Simulation summary

(110) tetragonal CoCu₂Ti surface (P4mm), 6.4 Å thick; DFT-PBEsol; mean nearest-neighbor separation 2.391 Å; distance between the top and bottom atomic planes of the slab 4.354 Å; shortest interatomic distance 2.291 Å
gamma-InSe (R3m); DFT-PBE (remark: doubtful: the gap is so narrow that the bands may be inverted); me* 0.06 m_e; vs experiment: electron mass = 0.138 m_e (gamma polytype, rhombohedral, in the basal plane, cyclotron mass measurement)
(001) clinoenstatite-type MgGeO₃ surface, 5.1 Å thick; PBE+D3(BJ); conduction band minimum below the vacuum level 3.82 eV
monoclinic HfSSe (P2/m), nanosheet, 1-layer slab; DFT (LDA); conduction band minimum below the vacuum level 5.47 eV
rock-salt SnSe (Fm-3m), (001) surface, 12.0 Å film; DFT-PBEsol; ionization potential 4.23 eV; vs experiment: SnSe (orthorhombic (GeS-type, Pnma)): ionisation energy = 4.92 eV ((100) face, XPS secondary cut-off)
α-cristobalite SiO2 (P41212), neutral F interstitial, 24-atom cell; DFT-PBE; net spin magnetic moment per cell 1 μB; largest single-site spin moment (m_max) 0.176 μB
Al3PAs2 (Cm), Cd substituting for Al (site 2 of 6), 1 in 18; PET-OMat-S (machine-learned potential); ΔE_sub 1.28 eV
cubic ZnO (F4̄3m); rigid-ion Morse (force field); Voigt–Reuss–Hill shear modulus 37.98 GPa; Hill-averaged Young's modulus 105.2 GPa; elastic constant C11 171.9 GPa; elastic constant C12 141.5 GPa; elastic constant C44 68.87 GPa; vs experiment: ZnO (P63mc): Young's modulus = 123.5 GPa (ceramic, pore-free); ZnO (hexagonal, P63mc): shear modulus = 45 GPa (polycrystal, 293 K)
Bi2Sb2Se3Te3 (C2/m), (010) surface, 6.3 Å film; DFT-PBEsol; surface energy σ 0.52 J/m2
(112̄0) rhombohedral Pb₅S₄Se surface (R3̄m), 6.3 Å thick; DFT-PBEsol; mean nearest-neighbor separation 2.746 Å; distance between the top and bottom atomic planes of the slab 4.167 Å; shortest interatomic distance 2.630 Å
wurtzite CdTe (P63mc), (10-10) surface, 11.9 Å film; HSE06@PBE; calculated lowest direct bandgap 1.952 eV; vs experiment: CdTe (P63mc): band gap = 1.47 eV (film, UV-Vis absorption)
In2GaAlO6 (R3), Hg substituting for Al, 1 in 4; PET-OMat-S (machine-learned potential); ΔE_sub 8.01 eV
(112̄0) trigonal CdSnP₂ surface (P3m1), 8.3 Å thick; WC (remark: doubtful: it includes the strain energy of another functional's geometry); surface energy σ 0.50 J/m2
monoclinic GaAlNAs (Pm); DFT-PBE; DOS near EF (about ±0.4 eV) 0.050 states/eV per atom
tetragonal GeSc₂Te₄ (I4̄m2); PBE0; calculated bandgap energy 1.40 eV
(112̄0) rhombohedral RbCd₄As₃ surface (R3̄m), 4.5 Å thick; DFT-PBEsol; conduction band minimum below the vacuum level 3.05 eV
WMoTe₂Se₂, nanosheet; rev-vdW-DF2; ionization potential 5.12 eV
(010) monoclinic GaAlSb₂ surface (Cm), 5.6 Å thick; MACE-MPA-0 (machine-learned potential); surface energy σ 0.16 J/m2
(100) tetragonal CaBeZnGe₂ surface (P4/nmm), 8.1 Å thick; DFT-PBE (remark: doubtful: it includes the strain energy of another functional's geometry); surface energy σ 0.75 J/m2
(010) orthorhombic Mo₄Ag surface (Fmmm), 4.4 Å thick; DFT (LDA); DOS near EF (about ±0.2 eV) 0.774 states/eV per atom
trigonal In₃P₂As (P3̄m1), Cd_In defect (next to 3 As and 3 P), with 16.7% cadmium; DFT-r2SCAN; unit-cell parameter a 3.907 Å; unit-cell parameter c 9.710 Å; average bond length at the dopant site (6 nearest neighbors) 2.803 Å; ΔV/V (per-atom volumes) -0.448 %
(0001) hexagonal Na₃Sb surface, 9.5 Å thick; DFT-PBEsol; conduction band minimum below the vacuum level 2.25 eV; vs experiment: Na3Sb (hexagonal, P63/mmc): electron affinity = 2.5 eV (n-type)
hexagonal MoC (P6₃/mmc); DFT-PBEsol; average volume per atom 10.2 Å³ per atom
GeIn3SbSe7 (P3m1), neutral Se vacancy (site 4 of 7), 36-atom cell, from the pure elements; TPSS (remark: doubtful: it includes the strain energy of another functional's geometry); energy of formation 1.89 eV